First-principles data

When a substitutional S impurity at the O site (5-fold site) in layered perovskite LaNaO4Ti (12.5% S substitution) is calculated with HSE, the unit-cell edge length a is 3.806 Å, the unit-cell parameter c is 14.06 Å, the average distance from the dopant atom to the nearest neighboring atom is 2.868 Å and the atomic volume change ΔΩ/Ω0 is 10.60 %.

When MnGa2SbO8 in Cmmm is calculated with r²SCAN, the unit-cell edge length a is 6.325 Å, the b is 6.462 Å and the unit-cell parameter c is 5.985 Å.

We ran HSE on wurtzite CdO and found that its unit-cell edge length a is 3.634 Å, its unit-cell parameter c is 5.704 Å, its ρ_calc is 6.537 g/cm^3, its mean nearest-neighbour (NN) spacing is 2.193 Å and its min. internuclear distance is 2.193 Å. Experimentally, CdO (Fm-3m) has a density of 8.15 g/cm³ (293 K, crystalline).

We ran GGA-PBEsol on a (110)-oriented slab of Hf3NSi (~10 Å thick, indexed on the ordered crystal's axes) and found that its unit-cell edge length a is 5.722 Å, its b is 8.449 Å, its mean nearest-neighbour (NN) spacing is 2.261 Å and its separation of the outermost nuclei along the surface normal is 8.383 Å.

When a substitutional Hg impurity at the Ag site in Ag2Mg4Pd in R-3m, rhombohedral (1 out of 8) is calculated with r²SCAN, the unit-cell edge length a is 4.578 Å, the unit-cell parameter c is 22.26 Å, the avg. dopant–NN distance (11 neighbors) is 2.943 Å and the atomic volume change ΔΩ/Ω0 is 0.711 %.

We ran HSE on GeSe2 in I-42d, tetragonal and found that its unit-cell edge length a is 6.012 Å and its unit-cell parameter c is 9.520 Å. In the lab, GeSe2 (I-42d) shows a = 5.731, c = 9.691 Å (powder X-ray diffraction).

When AgPdY2 in Fm-3m, cubic is calculated with r²SCAN, the unit-cell edge length a is 7.116 Å.

We ran r²SCAN on Al3As5Ga4P2 in R3m, rhombohedral and found that its unit-cell edge length a is 3.969 Å and its unit-cell parameter c is 68.03 Å.

We ran r²SCAN on Ag2SiTe4Zn in I-4, tetragonal and found that its unit-cell edge length a is 6.332 Å and its unit-cell parameter c is 11.92 Å.

We ran r²SCAN on ordered PbSe0.625Te0.375 in C2/m, monoclinic and found that its unit-cell edge length a is 7.731 Å, its b is 4.462 Å and its unit-cell parameter c is 29.24 Å.

When a substitutional Au impurity at the Mg site (next to 2 Ga, 8 Mg and 2 Zn) in GaMg6Zn in Fmmm, orthorhombic (1 out of 24) is calculated with r²SCAN, the unit-cell edge length a is 6.327 Å, the unit-cell parameter c is 12.30 Å, the avg. dopant–NN distance (12 neighbors) is 2.995 Å and the atomic volume change ΔΩ/Ω0 is -1.436 %.

We ran GGA-PBEsol on BiIn in P4/nmm, tetragonal and found that its unit-cell edge length a is 4.897 Å and its unit-cell parameter c is 4.882 Å. In experiments on BiIn (P4/nmm), a = 5.015, c = 4.781 Å.